Within DFT-LDA, Ni3Sn4 in C2/m (biaxially strained by -2% in the (100) plane) is found to have a volume of 17 Å³ per atom. As measured, unstrained Ni3Sn4 (C2/m) has a volume of 17.86 Å³/atom (diffraction).
Within GLLB-SC, WSi3O8 in C2 (uniaxial [001] strain of +2%, laterally clamped) is found to have a calculated band gap of 3.1 eV.
YIn2N3 in P-3m1 was studied in DFT (PBE) (remark: without LO-TO splitting), where its highest zone-center phonon equals 546 cm⁻¹.
GeSi2N4 in Pm ([001], [010] shear strain component = +2.25%) was studied in DFT (PBEsol), where its energy relative to the unstrained cell equals 1.479 meV/atom and its shear stress equals 1.892 GPa.
Within DFT (PBEsol), MgGd in Pm-3m (in the MgSc lattice) is found to have a mean distance to the nearest neighbour of 3.086 Å and a mean distance from the Gd site to its 8 nearest neighbours of 3.086 Å.
Cd2CuO3 in Immm (biaxially strained by +1% in the (100) plane) was studied in DFT (PBEsol), where its longest distance from Cu to its first shell of neighbours equals 1.948 Å and its strain normal to the (100) plane equals -0.836 %.
Within PET-OMat-S (machine-learned potential), RhAl3 in P4/mmm (remark: without LO-TO splitting) is found to have a highest zone-center phonon of 302 cm⁻¹.
CdMgSn2O6 in R3 (biaxially strained by -2.4% in the (11-20) plane) was studied in DFT (PBE), where its calculated smallest direct gap equals 1.795 eV.
Within GFN1-xTB (tight binding), GeSi5 in C2/m (uniaxial [010] strain of +2%) is found to have a volume of 23 Å³ per atom.
PdMnSbBi in P3m1 was studied in DFT (PBEsol), where its formation energy equals -0.1 eV per atom.
A 2D form of Sn3GeSSe2Te was studied in PBE+rVV10L (remark: doubtful), where its ionization energy equals 4.5 eV.
CdMnS2 in Cm (uniaxial [100] strain of +1.6%) was studied in DFT (PBEsol), where its volume equals 23 Å³ per atom.
Within DFT (PBEsol), Co2GeWO7 in Cm (in the Co2SnWO7 lattice) (remark: doubtful: the gap is so narrow that the bands may be crossed or inverted) is found to have a calculated band gap of 0.1 eV.
Within B3LYP, Sc2Ge2Te5 in P-3m1 (-3% biaxial (0001) strain at constant perpendicular cell length) is found to have a calculated smallest direct gap of 1.525 eV.
TiVSiGe in Pmm2 (+3.6% biaxial strain in the (001) plane) was studied in DFT (PBE), where its density of states within about 0.2 eV of the Fermi level equals 0.681 states/eV per atom, its energy relative to the unstrained cell equals 30.32 meV/atom and its mean in-plane stress, positive in tension equals 8.590 GPa.
Within r2SCAN meta-GGA, GeZrO4 in Cmmm is found to have a lowest optical phonon at the zone centre (negative if imaginary) of 131.6 cm⁻¹.
Within MACE-MPA-0 (machine-learned potential), Ru2Co2PtAl5 in P4mm is found to have a shear modulus (Hill average) of 99.69 GPa, a Young's modulus (Hill average) of 255.1 GPa, an elastic constant C11 of 299.6 GPa, an elastic constant C12 of 136.9 GPa, an elastic constant C13 of 135.5 GPa and an elastic constant C33 of 321.3 GPa.
A 2D form of SnO (stannous oxide) was studied in DFT (PBE), where its electron affinity equals 2.4 eV.
Within r2SCAN meta-GGA, L12 ScGa3 is found to have a volume of 17 Å³ per atom. Measurements on it find a volume of 17.17 Å³/atom (diffraction).
Pd in Fm-3m was studied in DFT (PBE), where its volume equals 15 Å³ per atom. In experiments on it, the volume is 14.71 Å³/atom (diffraction).
cubic aluminium phosphide (+1.6% biaxial (001) strain at constant perpendicular cell length) was studied in DFT (PBE), where its mean distance to the nearest neighbour equals 2.412 Å, its shortest distance from Al to its first shell of neighbours equals 2.412 Å and its longest distance from Al to its first shell of neighbours equals 2.412 Å.
Ta3AlC2 MAX phase (biaxially strained by +3.6% in the (0001) plane) was studied in LAK, where its density of states within about 0.4 eV of the Fermi level equals 0.272 states/eV per atom.
MgZn5O6 in P3m1 (biaxially strained by +2% in the (0001) plane) was studied in DFT (PBE), where its electron effective mass equals 0.20 electron masses.
Within SevenNet-l3i5 (machine-learned potential), TiMo in Cmmm is found to have a shear modulus (Hill average) of 29.12 GPa, a Young's modulus (Hill average) of 82.70 GPa, a Poisson's ratio (Hill average) of 0.420, a longitudinal speed of sound in a polycrystal of 5.341 km/s, a transverse speed of sound in a polycrystal of 1.981 km/s and an elastic Debye temperature of 265.2 K.
Within DFT (PBEsol), MgCoF4 in Cmmm is found to have a shear modulus (Hill average) of 42.81 GPa, a Young's modulus (Hill average) of 113.6 GPa, a largest spin moment on one atom of 2.684 μB, a Poisson's ratio (Hill average) of 0.327, a longitudinal speed of sound in a polycrystal of 6.497 km/s and a transverse speed of sound in a polycrystal of 3.296 km/s.
La2RuInO6 in I4/m was studied in DFT (PBEsol), where its magnetic moment equals 0.1 μB per atom.
fluorite calcium difluoride (biaxially strained by -1% in the (001) plane) was studied in PW91, where its electron effective mass equals 0.55 electron masses.
TiTaW2Mo4 in R-3m was studied in SevenNet-0 (machine-learned potential) (remark: without LO-TO splitting), where its highest zone-center phonon equals 227 cm⁻¹.
ScGaInAlO6 in Cm was studied in DFT (PBE) (remark: doubtful), where its hole mass (harmonic mean over directions) equals 2.057 m_e.
Within r²SCAN+rVV10, BN in P-6m2 (+4.5% biaxial strain in the (0001) plane) (remark: doubtful) is found to have an electron effective mass of 0.80 electron masses.
Li2Cu2NCl in Immm was studied in r2SCAN meta-GGA, where its volume equals 16 Å³ per atom.
Within RPBE, a 2D form of ordered HfS1.5Se0.5 (uniaxial strain εyy = +0.75%, y in-plane and ⊥ shortest lattice vector) is found to have an electron affinity of 5.0 eV.